Simulation summary

| Crystal | Symmetry | System | experiment | Method | Remark | Highest Γ-point phonon frequency [cm^-1] |
|---|---|---|---|---|---|---|
| YAlO₃ | R3̄c | - | - | PBE | without LO-TO splitting | 739 |
| 2H-WSe2 | P63/mmc | +2% biaxial strain in the (0001) plane | unstrained WSe2 (P63/mmc): highest zone-centre phonon 310 cm⁻¹ (resonant Raman scattering) | MACE-MPA-0+D3(BJ) (machine-learned potential) | without LO-TO splitting | 291 |
| wurtzite CuI | - | - | CuI (F-43m): highest zone-centre phonon 133 cm⁻¹ (single crystal, 80 K, Raman) | PET-OMAD-S (machine-learned potential) | without LO-TO splitting | 156 |
| wurtzite InSb | - | - | InSb (zincblende, F-43m): highest zone-centre phonon 179.6 cm⁻¹ (300 K, polarized micro-Raman) | PBEsol | without LO-TO splitting | 175 |
| TiSiC₂ | P3m1 | +2% biaxial strain in the (0001) plane | - | PBE | without LO-TO splitting | 701 |
| CuCrS₂ | R3m | +1% biaxial strain in the (0001) plane | - | PBEsol | without LO-TO splitting | 401 |
| Ge5Si | P3m1 | +1.5% biaxial strain in the (11-20) plane | - | Tersoff (force field) | without LO-TO splitting | 416 |
| RuS₂ | Pa3̄ | on the lattice of RuSe2 | - | SevenNet-l3i5 (machine-learned potential) | without LO-TO splitting | 297 |
| FeBO₃ | R3̄c | on the lattice of ScBO3 | - | PBEsol | without LO-TO splitting | 1118 |
| Tl₂ClI | P4/mmm | - | - | PBE | without LO-TO splitting | 67 |
| δ′-LiAl₃ | - | +1.5% uniaxial strain along [111] | - | CHGNet 0.3.0 (machine-learned potential) | without LO-TO splitting | 339 |
| Au₂In | P6₃/mmc | - | - | SevenNet-l3i5 (machine-learned potential) | without LO-TO splitting | 134 |
| PbZrO3 | P4mm | -2.25% biaxial strain in the (001) plane, other dimensions held | - | PBE | without LO-TO splitting | 578 |
| Ag₆AlSb | Pmm2 | - | - | MACE-MPA-0 (machine-learned potential) | without LO-TO splitting | 188 |
| In₂GaSb₃ | Imm2 | - | - | PET-OMAD-S (machine-learned potential) | without LO-TO splitting | 201 |
| fluorite CaF₂ | - | - | highest zone-centre phonon 320 cm⁻¹ (fluorite, Raman spectroscopy) | PBE | without LO-TO splitting | 304 |
| ZnAl₂SnO₆ | P3̄m1 | - | - | SevenNet-l3i5+D3(BJ) (machine-learned potential) | without LO-TO splitting | 878 |
| HgCdSe₂ | P3m1 | on the lattice of HgMgSe2 | - | PBEsol | without LO-TO splitting | 194 |
| Ge3S2Se | P-3m1 | - | - | AM05 | without LO-TO splitting | 252 |
| Bi2O2Se | I4/mmm | -2.4% uniaxial strain along [001], other dimensions held | - | PBE+D3(BJ) | without LO-TO splitting | 440 |
| GeHfO₃ | Pm3̄m | on the lattice of GeTiO3 | - | PBE | without LO-TO splitting | 813 |
| cubic BaZrO3 | Pm-3m | -1.2% uniaxial strain along [111] | unstrained BaZrO3 (cubic perovskite, Pm-3m): highest zone-centre phonon 516 cm⁻¹ (single crystal, infrared reflectivity with Kramers-Kronig analysis) | rigid-ion Morse (force field) | without LO-TO splitting | 827 |
| Pb₄SeS₃ | Pm3̄m | +1.2% biaxial strain in the (001) plane | - | PET-OMat-S (machine-learned potential) | without LO-TO splitting | 102 |
| ZrNbSi₂ | Pmmm | at 5 GPa | - | PET-OMAD-S (machine-learned potential) | without LO-TO splitting | 413 |